Simulation summary

1. orthorhombic CoNi₄Cu₃ (space group Cmm2): PET-OMat-S (machine-learned potential) volume 11.1 Å³ per atom
2. Nb (space group Pm-3n): r2SCAN volume 18.5 Å³ per atom; vs observed: Nb (Im-3m): volume = 17.98 Å³/atom (diffraction)
3. hexagonal SrNiS₃ (space group P6₃/mmc): PET-MAD-S 1.6 (machine-learned potential) volume 19.9 Å³ per atom
4. InAl5As3P3 (space group P3m1), at 3 GPa: GFN1-xTB (tight binding) volume 21.4 Å³ per atom
5. tetragonal Hg₂Zn₂SeTe₃ (space group P-4m2): Stillinger-Weber (force field) volume 29.4 Å³ per atom
6. Sn2Hg3Se2Te3 (space group C2/m): PET-OMat-S (machine-learned potential) volume 28.7 Å³ per atom
7. hexagonal MnNi₅ (space group P-62m): r2SCAN volume 11.0 Å³ per atom
8. ilmenite-type MnGeO3 (space group R-3): rigid-ion Morse (force field) volume 10.5 Å³ per atom; vs observed: MnGeO3 (Pbca): volume = 12.20 Å³/atom (diffraction)
9. tetragonal Nb₅Mn₄Ru (space group P4/mmm): PET-OMat-S (machine-learned potential) volume 14.8 Å³ per atom
10. orthorhombic Ta₂Ni₃PdAu₂ (space group Ibam), Ibam chemical order, 50% hetero-pairs: EAM (force field) volume 14.8 Å³ per atom
11. monoclinic CuSn₂As₃ (space group Cc): PBEsol volume 25.3 Å³ per atom
12. tetragonal Au₄S₃ (space group I4₁/amd): PBEsol volume 23.1 Å³ per atom
13. rhombohedral Mo₃MnSe₈ (space group R-3m): rev-vdW-DF2 volume 20.3 Å³ per atom
14. In4SiS3 (space group Fmmm): PET-OMAD-S (machine-learned potential) volume 21.3 Å³ per atom
15. Co3Cu3Al2 (space group Amm2), +1.5% biaxial strain in the (001) plane: PBEsol volume 11.5 Å³ per atom
16. orthorhombic OsIn₂ (space group Fddd): PBEsol volume 17.9 Å³ per atom